DFT results

According to r2SCAN meta-GGA, Mo4Ga2N [P4/mmm] has a net magnetic moment μ of 0.00 μB/atom.
At the r2SCAN meta-GGA level, CaIn2 [P63/mmc] shows a net magnetic moment μ of 0.00 μB/atom.
At the r2SCAN meta-GGA level, Ta4CuNa3O12 [P42/nmc] shows a net magnetic moment μ of 0.00 μB/atom.
At the r2SCAN meta-GGA level, MnNdAsO [P4/nmm] (remark: 4f moments left out) shows a net magnetic moment μ of 0.00 μB/atom.
At the r2SCAN meta-GGA level, Hf6BeGe2 [P-62m] shows a net magnetic moment μ of 0.00 μB/atom.
According to r2SCAN meta-GGA, Mo2LuSiC [Cmcm] has a net magnetic moment μ of 0.00 μB/atom.
According to r2SCAN meta-GGA, SnCa4Sb3 [P3m1] has a net magnetic moment μ of 0.00 μB/atom.
At the r2SCAN meta-GGA level, FeMnB2 [I41md] (remark: the magnetic order is undecided) shows a net magnetic moment μ of 1.04 μB/atom. Measurements on FeMnB2 (alloy, Pnma) find a saturation moment per atom of 0.6816 μB (magnetometry).
According to r2SCAN meta-GGA, Al3RuNi2Y3 [P-62m] has a net magnetic moment μ of 0.00 μB/atom.
According to r2SCAN meta-GGA, Ta2W2Re [I4/mmm] has a net magnetic moment μ of 0.00 μB/atom.
At the r2SCAN meta-GGA level, V2SiO4 [Cmmm] shows a net magnetic moment μ of 0.00 μB/atom.
At the r2SCAN meta-GGA level, Be4Pt5Ca2 [Fmmm] shows a net magnetic moment μ of 0.00 μB/atom.
According to r2SCAN meta-GGA, Fe5Co2B2 [I41/amd] has a net magnetic moment μ of 1.85 μB/atom.
At the r2SCAN meta-GGA level, Al2ZnNi [P42/mnm] shows a net magnetic moment μ of 0.00 μB/atom.
According to r2SCAN meta-GGA, HoCoNi2Be2 [Cmmm] (remark: 4f moments left out) has a net magnetic moment μ of 0.00 μB/atom.
According to r2SCAN+rVV10, Hf3CN [R3m] has a net magnetic moment μ of 0.00 μB/atom.